Calculated properties

We ran DFT-PBEsol on ZrSnS2Se2 [P-3m1] (on the lattice of ZrTiS2Se2) and found that its density of states within about 0.2 eV of the Fermi energy is 0.131 states/eV per atom. Measurements on unstrained MgCu2 (Fd-3m) find a volume of 14.42 Å³/atom (diffraction). When the Mg-Cu compound MgCu2 [I4/mmm, #139] (uniaxial [100] strain of +3%) is calculated with PET-MAD-S 1.6 (machine-learned potential), the cell volume per atom is 14 Å³/atom. When zinc cadmium tin oxide (ZnCdSn2O6) [R3, #146] is calculated with MACE-MPA-0 (machine-learned potential) (remark: without LO-TO splitting), the highest-frequency Γ mode without LO–TO splitting is 585 cm⁻¹. We ran DFT-PBEsol on calcium zirconium nickel oxide (Ca2Zr2Ni3O8) [I4/mmm, #139] and found that its density of states within about 0.4 eV of the Fermi energy is 0.480 states/eV per atom. When CdHgSSe [P3m1] (+0.8% uniaxial strain along [0001]) is calculated with MACE-MPA-0 (machine-learned potential), the cell volume per atom is 29 Å³/atom. We ran DFT (LDA) on N2 Si1 Zn1 [Pna2_1, #33] (same cell size and shape as ZnGeN2) and found that its calculated lowest direct bandgap is 3.446 eV. When Al1 Ga3 P2 Sb2 [Pmm2, #25] is calculated with DFT-PBEsol, the D_calc is 4.644 g/cc, the average nearest-neighbour interatomic distance is 2.461 Å, the a-axis length is 4.083 Å, the b lattice parameter is 4.086 Å, the c is 11.61 Å and the mean bond length between the P site and its 4 nearest neighbours is 2.417 Å. When B2 Mg1 O6 Zr1 [R-3, #148] ((0001)-plane biaxial strain: -1.5%) is calculated with PET-OMat-S (machine-learned potential), the cell volume per atom is 10 Å³/atom.